Computed values

potassium sodium platinum hydride KNa$_3$Pt$_2$H$_4$ in P$\bar{4}$m2 by r2SCAN meta-GGA => static relative permittivity 8.2
Hf$_2$CSi in P6$_3$/mmc by DFT (PBEsol) => lowest optical-branch frequency at the BZ center (negative for an imaginary mode) 65.01 1/cm
In$_3$N$_2$P in I$\bar{4}$m2 by DFT (PBEsol) => lowest optical-branch frequency at the BZ center (negative for an imaginary mode) 70.19 1/cm
magnesium cadmium mercury sulfide MgCdHg$_3$S$_5$ in R3m by r2SCAN meta-GGA => density 5.920 g/cm^3, mean nearest-neighbour distance 2.526 Å, lattice parameter a 4.153 Å, lattice constant c 50.63 Å, mean bond length between the S site and its 4 nearest neighbours 2.540 Å
Mg$_4$Cd$_2$TeSe$_5$ in P1 by PET-OMAD-S (machine-learned potential) => formation energy per atom -0.94 eV/atom
hafnium zirconium molybdenum nitride HfZr$_2$MoN$_4$ in I4/mmm by DFT (PBEsol) => DOS within ~0.2 eV of E$_F$ 0.533 states/eV per atom
CaAl2Si2-type BaCd$_2$As$_2$ in P$\bar{3}$m1, under 1 GPa by HSE06 hybrid DFT => calculated smallest valence-to-conduction band gap at the same k-point 1.018 eV [expt.: BaCd2As2 (P-3m1) at ambient pressure: band gap = 0.73 eV (powder, photoluminescence)]
La-Ag-Cu-Zn compound LaAgCuZn$_3$ in P$\bar{6}$m2 by HSE06 hybrid DFT => DOS within ~0.2 eV of E$_F$ 0.430 states/eV per atom
Al-Cu compound AlCu$_3$ in P4/mmm by r2SCAN meta-GGA => volume 12.1 Å^3/atom
VRh3 in Pm-3m by SG4 => volume 13.3 Å^3/atom [expt.: volume = 13.55 Å³/atom (diffraction)]
L12 YAl$_3$ by optB88-vdW => DOS within ~0.2 eV of E$_F$ 0.334 states/eV per atom, average band velocity magnitude at E$_F$ 7.530 10⁵ m/s
ordered Hg$_{0.5}$Zn$_{0.5}$Te in I$\bar{4}$2d by PET-OMAD-S (machine-learned potential) => lowest optical-branch frequency at the BZ center (negative for an imaginary mode) 25.07 1/cm
ordered Mg$_{0.8}$Zn$_{0.2}$S in R3m by SevenNet-l3i5 (machine-learned potential) => volume 22.5 Å^3/atom
CaC2-type YC$_2$, (001)-plane biaxial strain: -2% by DFT (PBEsol) => calculated electronic band gap 0.00 eV [expt.: unstrained YC2 (I4/mmm): band gap = 0 eV (a metal, no gap)]
Cu$_2$GeS$_3$ in Imm2 by r²SCAN+D3(BJ)-ATM => calculated electronic band gap 0.00 eV [expt.: Cu2GeS3 (Cc): band gap = 1.65 eV (powder, 295 K, quantum-efficiency edge)]
HgCd2S2Se in R3m by HISS+SOC (remark: without LO-TO splitting) => ω$_{max}$(Γ) 297 1/cm